Computed values

Mg₂ZnHgS₄ (space group P-42m, No. 111) was studied in r2SCAN meta-GGA, where its volume equals 23 Å³ per atom.
Within rVV10, alpha-As₂Te₃ (-4.5% uniaxial deformation along [001]) is found to have a volume of 30 Å³ per atom. In the lab, unstrained As2Te3 (C2/m) shows a volume of 28.47 Å³/atom (diffraction).
Y₂SSe₂ (space group Immm, No. 71) (+1.5% biaxial strain parallel to (100)) was studied in PET-OMAD-S (machine-learned potential), where its volume equals 27 Å³ per atom.
Within DFT (PBEsol), Hf₂Ir₂BiSb (space group P-4m2, No. 115) is found to have a volume of 21 Å³ per atom.